* C54-titanium disilicide, under biaxial strain of -1.6% in the (010) plane: GGA-PBE density of states at the Fermi level 0.374 states/eV per atom, energy relative to the unstrained cell 10.64 meV/atom, mean in-plane stress, positive in tension -7.601 GPa
* Ca₂TiNbO₆ (space group P4/mmm): r²SCAN density of states at the Fermi level 0.207 states/eV per atom
* metallic rhodium (Rh): GGA-PBE density of states at the Fermi level 1.350 states/eV per atom, mean Fermi velocity 5.950 10⁵ m/s, shear modulus (Hill average) 149.1 GPa, Young's modulus (Hill average) 374.0 GPa, elastic constant C11 403.4 GPa, elastic constant C12 178.1 GPa; vs expt.: shear modulus 147 GPa (fcc), Young's modulus 379 GPa (293 K, low reliability), C11 413 GPa (fcc, 300 K), C12 193.5 GPa (single crystal, 300 K)
* NiAs-type aluminium phosphide: LDA density of states at the Fermi level 0.178 states/eV per atom, mean Fermi velocity 5.700 10⁵ m/s
* BiGaSe2Te (space group R3m): LDA density of states at the Fermi level 0.113 states/eV per atom
* Ag₄AuNiSn₂ (space group P4̄m2): LDA (remark: doubtful) density of states at the Fermi level 0.353 states/eV per atom
* hcp manganese metal: r²SCAN density of states at the Fermi level 1.324 states/eV per atom, mean Fermi velocity 3.242 10⁵ m/s
* rock-salt TiN (space group Fm-3m): GGA-PBE density of states at the Fermi level 0.432 states/eV per atom, mean Fermi velocity 6.998 10⁵ m/s, shear modulus (Hill average) 189.8 GPa, Young's modulus (Hill average) 464.0 GPa, elastic constant C11 585.3 GPa, elastic constant C12 125.7 GPa; vs expt.: shear modulus 173 GPa (Brillouin scattering), Young's modulus 440 GPa, C11 625 GPa (cubic), C12 165 GPa (cubic)
* ordered Zr₀.₅Ti₀.₅H₂ (space group C2/m): GGA-PBE density of states at the Fermi level 0.304 states/eV per atom
* PtNiGe₂ (space group Pmn2₁), [001] axis strained uniaxially by +2%: GGA-PBEsol density of states at the Fermi level 0.361 states/eV per atom
* NaAu2 (space group Fd-3m), -1.5% biaxial strain in the (001) plane: r²SCAN density of states at the Fermi level 0.225 states/eV per atom, energy relative to the unstrained cell 2.893 meV/atom, mean in-plane stress, positive in tension -1.589 GPa
* gallium(III) arsenide (GaAs) (space group P6₃/mmc): GGA-PBE density of states at the Fermi level 0.407 states/eV per atom, mean Fermi velocity 8.346 10⁵ m/s
* CoPtSi2Ge2 (space group R-3m): revTPSS density of states at the Fermi level 0.223 states/eV per atom
* C54 NbSi2 (space group Fddd): GGA-PBE density of states at the Fermi level 0.322 states/eV per atom
* MoReTe₄ (space group P6̄m2): LDA density of states at the Fermi level 0.632 states/eV per atom, largest spin moment on one atom 0.000 μB
* TiNbGeSi₃ (space group C2), [100] axis strained uniaxially by -0.5%: GGA-PBE density of states at the Fermi level 0.261 states/eV per atom
* ZrN (space group P-6m2), on the lattice of NbN: GGA-PBE density of states at the Fermi level 0.735 states/eV per atom, mean Fermi velocity 3.376 10⁵ m/s
* ScZn₃Ag₄ (space group Im3̄m): GGA-PBE density of states at the Fermi level 0.506 states/eV per atom
* TaSnSe₄ (space group P2/m), [001] axis strained uniaxially by +4.5%: LDA density of states at the Fermi level 0.525 states/eV per atom, uniaxial stress, positive in tension 3.887 GPa
* ordered NiGe₀.₅Si₀.₅ (space group P2₁/m), at 4 GPa: RPBE density of states at the Fermi level 0.255 states/eV per atom
* TiNbGe₂ (space group Amm2), under biaxial strain of -0.75% in the (100) plane: GGA-PBE density of states at the Fermi level 0.439 states/eV per atom, mean Fermi velocity 5.790 10⁵ m/s, energy relative to the unstrained cell 1.502 meV/atom, mean in-plane stress, positive in tension -1.664 GPa
* face-centered cubic titanium: GGA-PBEsol density of states at the Fermi level 1.647 states/eV per atom, mean Fermi velocity 3.616 10⁵ m/s, shear modulus (Hill average) 38.31 GPa, Young's modulus (Hill average) 103.4 GPa, elastic constant C11 140.8 GPa, elastic constant C12 102.0 GPa; vs expt.: Ti (P63/mmc): shear modulus 43.8 GPa (293 K), Young's modulus 120 GPa (typical value)
* WPb₂ (space group P6₂22): LDA (VWN) (remark: doubtful) density of states at the Fermi level 0.707 states/eV per atom
* IrCoSi₂ (space group Pmn2₁): GGA-PBEsol density of states at the Fermi level 0.429 states/eV per atom